Simulation summary

* CdHg$_2$Te$_2$Se (Cmc2$_1$): HSE06+D3 mean atomic volume 31.5 Å³/atom
* PbGeO$_4$ (I$\bar{4}$): DFT (r2SCAN) mean atomic volume 18.7 Å³/atom
* antiperovskite BiSr$_3$N: r2SCAN+rVV10 mean atomic volume 28.1 Å³/atom
* Ta$_2$Ba$_3$O$_8$ (R$\bar{3}$m): r2SCANh mean atomic volume 17.4 Å³/atom
* hafnon (HfSiO$_4$): PBE0 mean atomic volume 10.8 Å³/atom [experiment: volume 10.73 Å³/atom (diffraction)]
* Sc5Sb4Te (Immm): DFT (r2SCAN) mean atomic volume 25.4 Å³/atom
* GdTaO4 (P2/c): DFT (r2SCAN) mean atomic volume 12.6 Å³/atom [experiment: volume 12.61 Å³/atom (diffraction)]
* Nd$_5$GeSe$_4$ (I4/m): DFT (r2SCAN) mean atomic volume 27.1 Å³/atom
* Mo$_2$Mg$_4$O$_9$ (C2/c): HSEsol mean atomic volume 10.4 Å³/atom
* ZnCaSeS (P3m1): DFT (r2SCAN) mean atomic volume 26.9 Å³/atom
* Al$_2$Ca$_3$O$_6$ (R$\bar{3}$): r2SCAN+rVV10 mean atomic volume 13.6 Å³/atom [experiment: Al2Ca3O6 (Pm-3m): volume 13.43 Å³/atom (diffraction)]
* TmMg3Au2 (P21/c), no spin: DFT (r2SCAN) mean atomic volume 20.8 Å³/atom
* HgAg$_2$GeSeS$_3$ (Pmn2$_1$): DFT (r2SCAN) mean atomic volume 23.9 Å³/atom
* Al$_2$CaSrSi$_2$N$_6$ (P1): rev-vdW-DF2 mean atomic volume 12.1 Å³/atom
* PtFeSbO$_6$ (P$\bar{3}$1c): r2SCAN+U mean atomic volume 11.0 Å³/atom
* PdMgTb (P$\bar{6}$2m): DFT (r2SCAN) mean atomic volume 21.6 Å³/atom